compound	symmetry	case	functional	volume [Å³ per atom]	observed
titanium vanadium oxide (TiVO4)	P-421m	-3% uniaxial strain along [110]	PBEsol	10	-
intermetallic TaPtAl2	I4/mmm	-	PBEsol	16	-
hafnium titanium nitride (Hf2TiN3)	C2/m	-2% uniaxial strain along [001]	PBEsol	11	-
ilmenite TiFeO3	-	-2.4% biaxial strain in the (0001) plane	MACE-MPA-0 (machine-learned potential)	11	unstrained TiFeO3 (R-3): volume 10.53 Å³/atom (diffraction)
K2TaNbO6	P4/mmm	-	PET-MAD-S 1.6 (machine-learned potential)	13	-
cuprite (dicopper oxide)	-	-	rigid-ion Morse (force field)	13	volume 12.96 Å³/atom (diffraction)
rock salt silver monofluoride	Fm-3m	-	LDA	14	volume 14.89 Å³/atom (diffraction)
ordered Mg0.5Zn0.5Al2O4	F-43m	-0.75% biaxial strain in the (111) plane	rigid-ion Morse (force field)	9	-
V2OF5	P32	-	PBE+U	14	-
scandium copper gallium oxide (ScCu2GaO4)	P-3m1	-1.5% biaxial strain in the (0001) plane	MACE-MPA-0 (machine-learned potential)	12	-
tetragonal zinc(II) fluoride	-	-	MACE-MPA-0 (machine-learned potential)	12	volume 11.55 Å³/atom (diffraction)
hexagonal diamond (carbon)	-	at 4 GPa	LDA	6	C (P63/mmc) at ambient pressure: volume 5.56 Å³/atom (diffraction)
Sr2HfSnO6	P4/mmm	-	rVV10	14	-
ZrNiSi2	P4mm	-	PBEsol	15	-
ordered Sn0.5Ge0.5	Pmma	at 6 GPa	PBEsol+D3(BJ)	25	-
rhombohedral elemental antimony	R-3m	-	PBE	32	volume 30.20 Å³/atom (diffraction)
KH2PO3Te	Cm	-	PET-MAD-S 1.6 (machine-learned potential)	17	-
AlBN2	R3m	-	SevenNet-l3i5 (machine-learned potential)	8	-
hafnium cobalt silicide (HfCoSi)	F-43m	-1.5% biaxial strain in the (110) plane	PBEsol	15	-
HfZr3O8	Pmm2	-0.8% uniaxial strain along [010]	PBEsol	11	-
scandium gallium oxide (ScGaO3)	R3c	at 10 GPa	CHGNet 0.3.0 (machine-learned potential)	10	-
ordered InP0.6As0.4	R3m	+1% uniaxial strain along [0001]	PBEsol	27	-
intermetallic PdAuSn8	C222	+2% biaxial strain in the (001) plane	PBE	26	-
intermetallic GdRhZn	Pnma	-	PBE+U	20	-
Sn3GeSi2N8	Pm	-2.25% biaxial strain in the (001) plane	PBE	14	-
lead aluminum titanium oxide (PbAl2TiO6)	P4/mmm	-	PBEsol	10	-
rock salt caesium bromide	Fm-3m	-	PET-OMat-S (machine-learned potential)	51	-
GeSi2	P3m1	+2% uniaxial strain along [0001]	Tersoff (force field)	21	-
HfZrCN	P2/m	started as P2/m (form 2)	SevenNet-0 (machine-learned potential)	12	-
zirconium niobium tin telluride (Zr2NbSnTe8)	P2/m	-	PBE	32	-
intermetallic MnFe2Ni3	C2/m	-	MEAM (force field)	12	-
RbCuMnS2	I-4m2	-0.5% biaxial strain in the (100) plane	PBEsol	20	-